Calculated properties

According to HSE06, Ba3Ga2O6 (space group R-3c) has a D_calc of 5.401 g/cm³, an average nearest-neighbor distance of 2.008 Å, a cell parameter a of 10.29 Å, a c-axis lattice parameter of 13.03 Å and a mean distance d_avg of the 10 nearest atoms from the Ba site of 2.947 Å.
At the r2SCAN level, intermetallic La4RhLi2In (space group R-3m, no. 166) shows a D_calc of 5.943 g/cm³, an average nearest-neighbor distance of 3.089 Å, a cell parameter a of 5.415 Å, a c-axis lattice parameter of 25.99 Å and a mean distance d_avg of the 14 nearest atoms from the Li site of 3.549 Å.
At the HISS level, ZrTeBrI (space group R3m, no. 160) shows a calculated band-gap energy of 1.36 eV.
At the HSE06 level, intermetallic Ti3Fe (space group P63/mmc, no. 194) shows a density of electronic states g(E) within roughly 0.2 eV on either side of the Fermi level of 0.809 states/eV per atom.
According to LDA, In2GaPBi2 (space group I-4m2, no. 119) has a calculated band-gap energy of 0.00 eV.
According to SCC-DFTB+LJ (tight binding), C10H18 (space group P21/c) (at 1.5 GPa) has an electron effective mass of 1.82 m_0.
According to HSE12, TiSn3SSe7 (space group P3m1, no. 156) (at 4 gigapascals) has a calculated band-gap energy of 0.73 eV.
According to AM05, Ba2LaCoO6 (barium lanthanum cobalt oxide) (space group Fm-3m, no. 225) ((001) plane strained biaxially by +2%) has a net spin moment of 0.20 μB per atom.
At the HSE06@PBE level, a 2D sheet of antimony trisulfide shows a calculated band-gap energy of 2.00 eV.
According to PBEsol+D3, Zn2SiO4 (space group I-42d) has a calculated direct band gap of 2.770 eV. Experimentally, Zn2SiO4 (willemite, R-3) has a band gap of 5.4 eV.
At the PBEsol level, Cu5SnPb (space group P4/mmm) shows a volume of 15.8 Å3/atom.
At the r2SCAN+rVV10 level, C10H14FeN4O12 (space group P-1, no. 2) (at 8 gigapascals) (remark: doubtful: two programs disagree under rVV10) shows a volume of 7.2 Å3/atom. Experimentally, C10H14FeN4O12 (P-1) at ambient pressure has a volume of 9.23 Å³/atom (292 K, diffraction).
According to PBE+U, Sr3CoVO6 (space group R-3c) has a volume of 13.8 Å3/atom.
According to r2SCAN-L, TiMn2S6 (titanium manganese sulfide) (space group C2/m, no. 12) (at 1 gigapascals) has a net spin moment of 0.64 μB per atom.
At the PBEsol level, NiFeCo6 (space group Cmmm) (remark: without LO-TO splitting) shows a maximum zone-center phonon frequency (no LO-TO splitting) of 293 cm-1.
According to HSE06, SrSnO3 (space group Imma) (+3.6% uniaxial strain along [010], other dimensions held) has an electron effective mass of 0.30 m_0.
According to PBEsol, Y2Fe2In (space group Cmmm) has a θD from the mean sound velocity of 302.6 K.
At the HSE06+D3 level, C5H5FIN (space group P21/m, no. 11) (remark: doubtful) shows an electron effective mass of 2.42 m_0.
At the AM05 level, potassium niobate (space group Amm2, no. 38) (at 10 gigapascals) shows a volume of 12.1 Å3/atom. Experiment gives KNbO3 (Amm2) at ambient pressure a volume of 12.94 Å³/atom (diffraction).
According to PBEsol, intermetallic MnW5 (space group Cmmm, no. 65) (FM state) has a calculated band-gap energy of 0.00 eV.
At the r2SCAN level, Cs2PbZn2S4 (cesium lead zinc sulfide) (space group C2/m, no. 12) ((001) plane strained biaxially by +1.6%) shows an electron effective mass of 0.51 m_0.
According to WC, LiBaCoH6 (lithium barium cobalt hydride) (space group F-43m, no. 216) has an electron effective mass of 0.88 m_0.
According to r2SCAN, Ge6Si5C3 (space group Cm) (at 8 GPa) has a longest center-to-vertex distance in the Si coordination polyhedron of 2.304 Å and a relative volume variation of -6.058 %.
At the HSE06 level, In2Al4As3P3 (space group P3m1, no. 156) ((0001) plane strained biaxially by +0.75%) shows a volume of 23.6 Å3/atom.
According to MACE-MPA-0 (machine-learned potential), V4Fe2NiPtSn4 (space group I-4) has an E_form of -0.09 eV per atom.
At the PET-OMAD-S (machine-learned potential) level, AgSn2InTe4 (silver tin indium telluride) (space group P2/m, no. 10) ((100) plane strained biaxially by +1.5%) shows a strain-induced change in total energy of 2.285 meV per atom and a mean in-plane stress σ∥ (positive = tensile) of 0.854 GPa.
According to rev-vdW-DF2, Ge4SSe3 (space group Pm, no. 6) (uniaxially strained by +1% along [010]) has a calculated direct band gap of 0.945 eV.
At the r2SCAN level, intermetallic FeRu3Al12 (space group Amm2, no. 38) ((001) plane strained biaxially by -1.5%) shows a volume of 16.4 Å3/atom.
At the MACE-MPA-0 (machine-learned potential) level, Ba2BiTaO6 (space group Pmm2) shows a volume of 18.5 Å3/atom.
At the r2SCAN+D3(BJ) level, C18H10I2N2O4 (space group P21/c) (remark: doubtful: it relaxed to a cell whose proportions differ from the given one's by over 8%) shows a volume of 11.0 Å3/atom. Measurements on it find a volume of 12.44 Å³/atom (293 K, diffraction).
According to PBEsol, NaGaCl3Br (space group P1, no. 1) (in the unit cell of AgGaCl3Br) has an average nearest-neighbor distance of 2.287 Å and a mean distance d_avg of the 4 nearest atoms from the Na site of 2.704 Å.
At the PBEsol level, ZnPbSSe (space group R3m, no. 160) shows a softest optical mode frequency at q = 0 (negative if unstable) of 62.03 cm-1.